Calculated properties

At the DFT (PBEsol) level, 4H-SiC (-1.2% (0001) biaxial strain) (remark: without LO-TO splitting) shows a highest-frequency Γ mode without LO–TO splitting of 918 cm^-1. As measured, unstrained SiC (3-layer polytype, F-43m) has a highest zone-centre phonon of 795 cm⁻¹ (Raman).